First-principles data

tetragonal Au7Fe (I4/mmm); SevenNet-0 (machine-learned potential); heat of formation: 0.11 eV atom⁻¹
TlNiInF6 (P312); CHGNet 0.3.0 (machine-learned potential); polycrystalline shear modulus in the Voigt-Reuss-Hill approximation: 9.73 GPa; VRH-averaged elastic modulus E: 26.61 GPa; elastic constant C11: 59.12 GPa; elastic constant C12: 36.46 GPa; elastic constant C13: 24.37 GPa; elastic constant C33: 33.45 GPa
rhombohedral Pb4CdS4Se (R3m), +2.25% axial strain in the [11-20] direction; SevenNet-0 (machine-learned potential); strain energy per atom: 1.553 meV atom⁻¹; uniaxial stress (tension positive): 0.839 GPa
orthorhombic Pt2Pd3RuSi3 (Amm2); DFT (PBEsol); volume per atom: 14.1 A^3/atom
orthorhombic AlCsSe2 (Immm), pressurized to 8 GPa; HSE06 hybrid DFT; lattice parameter a: 5.748 Å; lattice parameter b: 6.940 Å; length of lattice vector c: 10.49 Å; ρ_calc: 5.043 g/cc; nearest-neighbor distance averaged over all atoms: 2.579 Å; ⟨dNN⟩ (Se site, 2-fold coordination): 2.340 Å
Ba3In2O6 (I4/mmm), +1.5% uniaxial strain along [100]; r2SCAN meta-GGA; volume per atom: 17.5 A^3/atom [observed: unstrained Ba3In2O6 (I4/mmm): volume 17.33 Å³/atom (diffraction)]
tetragonal strontium orthogermanate (I4/mmm); SevenNet-0 (machine-learned potential); volume per atom: 13.5 A^3/atom
monoclinic tungsten diarsenide (C2/m), (100)-plane biaxial strain: +2.4%; r2SCAN meta-GGA; computed E_gap: 0.00 eV
rhombohedral Cd4HgSe2Te3 (R3m); MACE-MPA-0+D3(BJ) (machine-learned potential); elastic constant C44: 9.77 GPa; VRH Poisson's ratio: 0.371; longitudinal acoustic velocity (polycrystalline average): 3.048 km/s; polycrystalline transverse sound velocity: 1.379 km/s; Debye temperature from elastic wave velocities: 144.8 K
triclinic GaAlLi2Se2Te2 (P1); AM05; computed smallest direct gap: 0.689 eV
orthorhombic chromium disilicide (Fddd), applied [010]–[100] shear of +3.38%; DFT (PBEsol); strain energy per atom: 7.202 meV atom⁻¹; shear stress σs: 5.895 GPa
rhombohedral Ga7P4Sb3 (R3m), (11-20)-plane biaxial strain: +0.75%; r2SCAN meta-GGA; lattice strain Δd/d0 of the (11-20) planes: -0.466 %